Benchmark for Nd3Co11B4 (P6/mmm)

Lattice constant a: calculated: DFT (PBE) 5.129 Å | experiment: 5.14 Å (Ce3Co11B4 type, 298 K); 5.129 Å (diffraction); 5.132 Å (Ce3Co11B4 type, 298 K)
Lattice constant c: calculated: DFT (PBE) 9.714 Å | experiment: 9.808 Å (Ce3Co11B4 type, 298 K); 9.772 Å (diffraction)
Volume: calculated: r2SCAN meta-GGA 12.24 Å³/atom; DFT (PBE) 12.3 Å³/atom | experiment: 12.37 Å³/atom (diffraction)